First-principles data

Formula, Space group, System, measured, Method, Remark, Result
cubic ordered Mg₀.₇₅Zn₀.₂₅Se, #215, -, -, G₀W₀@r2SCAN (with r2SCAN's spin-orbit coupling added), -, computed least direct gap by G0W0 with spin-orbit coupling 3.92 eV; computed excess of the least direct gap over the band gap by G0W0 with spin-orbit coupling 0.00 eV
orthorhombic Y₄CuTe₃, #65, -, -, r2SCAN, -, volume 28.2 Å³ per atom
tetragonal CuInSnSe₄, #82, "temperature: 300, doping: 20", -, r2SCAN, -, complexity factor with 10²⁰ electrons per cm³ at 300 K 0.5; ratio of the best axis's peak power factor with electrons at 300 K to the worst axis's at that doping 1.3; complexity factor with 10²⁰ holes per cm³ at 300 K 2.8; ratio of the best axis's peak power factor with holes at 300 K to the worst axis's at that doping 1.0
monoclinic Co₄ZnGa₁₁, #10, -, -, RPBE, -, adsorption energy of CO by RPBE -1.82 eV
tetragonal La₄AsS₃, #139, -, -, r2SCAN+rVV10, -, shear modulus 45 GPa; Young's modulus 115 GPa
hexagonal Y₅Sb₃, #193, (101̄2) surface, -, PBEsol, -, surface energy 1.05 J/m²
wurtzite InAs, -, Liᵢ, -, a hydrogen-like model (on r2SCAN+rVV10's band mass), a hydrogen-like estimate, "defect's donor level, below the conduction-band bottom 0.00 eV; defect's deepest level, from the nearer band edge 0.00 eV"
cubic ThAg₂Cd, #225, -, -, revTPSS, -, density 10.63 g/cm³; states at Fermi level 0.41 per eV per atom
tetragonal Lu₄GeSe₃, #139, face: (0 0 1), -, r2SCAN, -, surface energy of the lowest termination of (001) 0.48 J/m²; work function of the lowest termination of (001) 3.05 eV
trigonal AgScSe₂, #164, temperature: 300, -, "Boltzmann equation in PET-MAD, on a structure that the potential relaxed and DFT didn't", -, "mean lattice thermal conductivity at 300 K by the Boltzmann equation in a learned potential 1.11 W/(m K); lattice thermal conductivity in its best direction at 300 K by the Boltzmann equation in a learned potential 1.32 W/(m K); lattice thermal conductivity in its worst direction at 300 K by the Boltzmann equation in a learned potential 0.67 W/(m K); ratio of the best direction's lattice thermal conductivity to the worst's at 300 K by the Boltzmann equation in a learned potential 1.96; mean lattice thermal conductivity with one isotope of each element at 300 K by the Boltzmann equation in a learned potential 1.11 W/(m K); mean width of the phonons, as a share of their frequency, at 300 K by the Boltzmann equation in a learned potential 7.55 %"
orthorhombic Rb₃NbTe₂Se₂, #42, (011) surface, -, r2SCAN+rVV10, -, surface energy 0.31 J/m²
orthorhombic TbPdGe, #62, (101) surface, -, r2SCAN, -, surface energy 1.13 J/m²
Sc2CoCuSn2, Pmc21, -, -, LDA, -, volume 17.2 Å³ per atom
SrAl2O4, P21, interstitial Zn, -, "the study of a defect (r2SCAN, against HSE06's band edges)", -, "defect's formation energy in mid-gap, under the growth that favours it 0.90 eV; interstitial's formation energy in mid-gap, from its element 0.90 eV"
orthorhombic CeRhSi₂, #63, -, -, r2SCAN, -, magnetic moment 0.00 μB per atom
B6P, R-3m, -, band gap = 3.35 eV, HSE06, -, computed band gap 3.27 eV